{"compound": "Fe₄Co₃Pt", "space_group": "Im3̄m", "method": "r2SCAN", "volume [Å³/atom]": 12.2}
{"compound": "Ir₂Ga", "space_group": "Pmma", "method": "r2SCAN", "volume [Å³/atom]": 14.1}
{"compound": "PtIn₃", "space_group": "Cmcm", "method": "r2SCAN", "volume [Å³/atom]": 21.6}
{"compound": "IrSiSe3", "space_group": "R-3", "method": "rev-vdW-DF2", "volume [Å³/atom]": 21.3}
{"compound": "Cs₂MgS₂", "space_group": "Ibam", "method": "r²SCAN+rVV10", "volume [Å³/atom]": 32.8}
{"compound": "Zr7Ni8RuAs8", "space_group": "Pm", "method": "r2SCAN", "volume [Å³/atom]": 15.1}
{"compound": "B₁₃C₃N₁₂", "space_group": "P3̄m1", "method": "r2SCAN", "volume [Å³/atom]": 9.4}
{"compound": "Sr₂PaN₃", "space_group": "Fddd", "method": "r²SCAN+rVV10", "volume [Å³/atom]": 17.2}
{"compound": "Na8SnGe7O12", "space_group": "R3", "method": "r2SCAN", "volume [Å³/atom]": 14.8}
{"compound": "TiO₂(B)", "method": "HSE06", "volume [Å³/atom]": 11.8, "expt.": "TiO2 (P42/mnm): volume 10.40 Å³/atom (diffraction)"}
{"compound": "Hf5Ru3", "space_group": "P4/mmm", "method": "r2SCAN", "volume [Å³/atom]": 18.0}
{"compound": "TiPd₅In₄", "space_group": "Cmmm", "method": "r2SCAN", "volume [Å³/atom]": 17.1}
{"compound": "LiBaSnTaO₆", "space_group": "R3", "method": "r2SCAN", "volume [Å³/atom]": 13.1}
{"compound": "CuInZr₂S₆", "space_group": "P1̄", "method": "r²SCAN+rVV10", "volume [Å³/atom]": 21.6}
{"compound": "Hg₃(BF₄)₂F₄", "space_group": "R3̄", "method": "HSE06+D3", "volume [Å³/atom]": 13.7}
{"compound": "PdSb₁₈Te₉", "space_group": "P2/m", "method": "r²SCAN+rVV10", "volume [Å³/atom]": 31.2}
{"compound": "NaSc₂Mg₂B₆", "space_group": "P6̄m2", "method": "r2SCAN", "volume [Å³/atom]": 12.7}
{"compound": "MgRuP", "space_group": "Pnma", "method": "r2SCAN", "volume [Å³/atom]": 14.6}
{"compound": "In₃Hf₆N₄", "space_group": "P6̄m2", "method": "r2SCAN", "volume [Å³/atom]": 15.9}
{"compound": "ordered Ta₀.₇₅Nb₀.₂₅", "space_group": "Fm3̄m", "method": "r²SCAN+rVV10", "volume [Å³/atom]": 17.9}
{"compound": "CrSn₃Ge₃Te₇", "space_group": "R3", "method": "r2SCAN", "volume [Å³/atom]": 28.9}
{"compound": "MoGa₂", "space_group": "Fddd", "method": "r²SCAN+rVV10", "volume [Å³/atom]": 15.0}
{"compound": "Be7C2N2", "space_group": "P-4m2", "method": "r2SCAN", "volume [Å³/atom]": 6.8}
{"compound": "NaSrBi₆", "space_group": "Fm3̄m", "method": "r²SCAN+rVV10", "volume [Å³/atom]": 30.6}
{"compound": "CrPdP", "space_group": "P-62m", "method": "PBEsol", "volume [Å³/atom]": 13.6}
{"compound": "Ba₂Ir₃Ge₃", "space_group": "P6₃/mcm", "method": "r²SCAN+rVV10", "volume [Å³/atom]": 25.9}
{"compound": "ordered Ga₀.₂Al₀.₈P", "space_group": "Cmc2₁", "method": "r²SCAN+rVV10", "volume [Å³/atom]": 20.4}
{"compound": "Mn₂Co₂GaAl₃", "space_group": "C2/m", "method": "r2SCAN", "volume [Å³/atom]": 12.7}
{"compound": "Zn₄(NH₂)(OH)₂F₅", "space_group": "Pm", "method": "HSE06", "volume [Å³/atom]": 11.2}
{"compound": "ordered IrSb₀.₅P₁.₅", "space_group": "P2₁", "method": "r²SCAN+rVV10", "volume [Å³/atom]": 16.9}
{"compound": "NbCu4Si2", "space_group": "P42/mnm", "method": "r2SCAN", "volume [Å³/atom]": 12.8}
{"compound": "Ni₂GeSb", "space_group": "Pmmn", "method": "r2SCAN", "volume [Å³/atom]": 15.4}